Within PBEsol, MgZnO2 (P3m1, no. 156) ((0001) plane strained biaxially by +2%) (remark: without LO-TO splitting) is found to have a highest phonon wavenumber at q = 0 (without LO–TO splitting) of 518 cm⁻¹.

Within SevenNet-0 (machine-learned potential), LiBiO2 (R-3m, no. 166) (remark: without LO-TO splitting) is found to have a highest phonon wavenumber at q = 0 (without LO–TO splitting) of 409 cm⁻¹.

Within GFN1-xTB (tight binding), In2GaAl2P5 (Cm, no. 8) (remark: without LO-TO splitting) is found to have a highest phonon wavenumber at q = 0 (without LO–TO splitting) of 397 cm⁻¹.

Experiment gives GaSb (F-43m) a highest zone-centre phonon of 226 cm⁻¹ (by Raman scattering, on a bulk sample). wurtzite gallium antimonide (P63mc, no. 186) was studied in PW91 (remark: without LO-TO splitting), where its highest phonon wavenumber at q = 0 (without LO–TO splitting) equals 213 cm⁻¹.

When CsF (Fm-3m) is measured, the highest zone-centre phonon is 127 cm⁻¹ (film, far-infrared transmission). Within PBEsol, rock-salt CsF (Fm-3m) (+3% biaxial strain in the (001) plane) (remark: without LO-TO splitting) is found to have a highest phonon wavenumber at q = 0 (without LO–TO splitting) of 135 cm⁻¹.

Within PET-OMat-S (machine-learned potential), LuCoMnO4 (R3m, no. 160) (remark: without LO-TO splitting) is found to have a highest phonon wavenumber at q = 0 (without LO–TO splitting) of 664 cm⁻¹.

silver (P6/mmm, no. 191) was studied in PBE (remark: without LO-TO splitting), where its highest phonon wavenumber at q = 0 (without LO–TO splitting) equals 161 cm⁻¹.

CdI2-type cobalt(II) bromide was studied in LDA (remark: without LO-TO splitting), where its highest phonon wavenumber at q = 0 (without LO–TO splitting) equals 212 cm⁻¹.

Experimentally, unstrained La2O3 (P-3m1) has a highest zone-centre phonon of 408 cm⁻¹ (single crystal, Raman spectroscopy). hexagonal lanthanum oxide (under uniaxial strain of -0.75% in the [1-100] direction) was studied in PBEsol (remark: without LO-TO splitting), where its highest phonon wavenumber at q = 0 (without LO–TO splitting) equals 439 cm⁻¹.

Within PET-OMat-S (machine-learned potential), ZrVN2 (P-6m2) (remark: without LO-TO splitting) is found to have a highest phonon wavenumber at q = 0 (without LO–TO splitting) of 667 cm⁻¹.

Within PBE, TiPtGe (F-43m) (on the lattice of HfPtGe) (remark: without LO-TO splitting) is found to have a highest phonon wavenumber at q = 0 (without LO–TO splitting) of 193 cm⁻¹.

beta-molybdenum digermanide ((001) plane strained biaxially by -0.5%) was studied in PBE (remark: without LO-TO splitting), where its highest phonon wavenumber at q = 0 (without LO–TO splitting) equals 247 cm⁻¹.